Computed values

Measurements on TiN (Fm-3m) find a volume of 9.49 Å³/atom (diffraction) and a formation enthalpy of -336.6 kJ/mol (face-centred cubic, 298 K). Within RPBE, osbornite (titanium mononitride) (compare: elements) is found to have a RPBE equilibrium volume of 9.76 Å^3/atom and a RPBE enthalpy of formation ΔH$_f$ at 0 K of -1.522 eV per atom. Ta$_2$S$_9$ (No. 2) was studied in r2SCAN+rVV10, where its bulk modulus equals 22 GPa. Within r²SCAN, a (001) slab of Ni$_2$CoSc$_4$ (No. 139) is found to have a surface formation energy of 1.00 J/m². Sc$_2$GeO$_5$ (No. 15) was studied in Boltzmann equation in the hybrid HSE06, where its fractional contribution of the wave-like channel to κ$_{ph}$ at T = 300 K (BTE, HSE06 force constants) equals 7.74 %, its κ$_{ph}$ anisotropy ratio (max/min, 300 K, HSE06-BTE) equals 1.17, its lowest principal lattice thermal conductivity (LTC) at 300 K from an HSE06 phonon BTE calculation equals 9.17 W m-1 K-1, its mean fractional phonon linewidth ⟨Γ/ω⟩ at T = 300 K from HSE06 equals 1.2 % and its directionally averaged HSE06 κ$_L$ at 300 K equals 9.85 W m-1 K-1.